Simulation summary

Within r2SCAN meta-GGA, SnPb5Se6 (P2/m) is found to have a volume of 29.1 Å³ per atom.
PdPt3Co2Si3 (Amm2) (ε_[100] = +0.75%, uniaxial) was studied in PET-OMat-S (machine-learned potential), where its volume equals 13.9 Å³ per atom.
Experimentally, CoTe2 (Pnnm) has a volume of 21.60 Å³/atom (diffraction). CoTe2 (P-3m1) was studied in rev-vdW-DF2, where its volume equals 22.4 Å³ per atom.
Sn2Zn3Cu (Pmm2) ((100) biaxial strain, ε = +1.5%) was studied in SevenNet-0 (machine-learned potential), where its volume equals 19.6 Å³ per atom.
ordered AlSe0.625S0.375 (P3m1) was studied in PBE+D3(BJ), where its volume equals 23.4 Å³ per atom.
Experimentally, unstrained Ta2O5 (Pmmm) has a volume of 12.73 Å³/atom (diffraction). Within DFT-LDA, Ta2O5 (Pbam) (+2.4% biaxial strain in the (010) plane) is found to have a volume of 17.5 Å³ per atom.
Ti3AlC2 (titanium aluminum carbide 312) (P63/mmc) was studied in MACE-MPA-0 (machine-learned potential), where its volume equals 12.7 Å³ per atom.
Experiment gives InN (P63mc) a volume of 15.39 Å³/atom (diffraction). Within DFT (PBEsol), cubic indium(III) nitride is found to have a volume of 15.4 Å³ per atom.
When Cs2AgSbCl6 (Fm-3m) at ambient pressure is measured, the volume is 30.32 Å³/atom (213 K, diffraction). Cs2AgSbCl6 (cesium silver antimony chloride) (P4/mmm) (under 6 GPa pressure) was studied in PET-OMat-S (machine-learned potential), where its volume equals 27.3 Å³ per atom.
Within PET-OMat-S (machine-learned potential), WTiCN (P3m1) (ε_[0001] = -1%, uniaxial) is found to have a volume of 10.2 Å³ per atom.
MoTi3Si4 (Pmmm) ((010) biaxial strain, ε = -2.25%) was studied in DFT-LDA, where its volume equals 13.6 Å³ per atom.
In the lab, Ag (Fm-3m) shows a volume of 17.06 Å³/atom (diffraction). Within r2SCAN meta-GGA, Ag (Fm-3m) is found to have a volume of 17.3 Å³ per atom.
In experiments on unstrained GeO2 (P42/mnm), the volume is 9.23 Å³/atom (diffraction). Within DFT (PBE), rutile germanium oxide ((001) biaxial strain, ε = -1%) is found to have a volume of 9.6 Å³ per atom.
Within DFT (PBEsol), CoRuSi4 (R-3m) (under 20 GPa pressure) is found to have a volume of 12.5 Å³ per atom.
Within PET-MAD-S 1.6 (machine-learned potential), AlGaB2N4 (Cm) (Cm ordered phase, 46% dissimilar pairs) is found to have a volume of 8.4 Å³ per atom.
Within DFT (PBEsol), Al5Rh4Ni (P4/m) is found to have a volume of 12.9 Å³ per atom.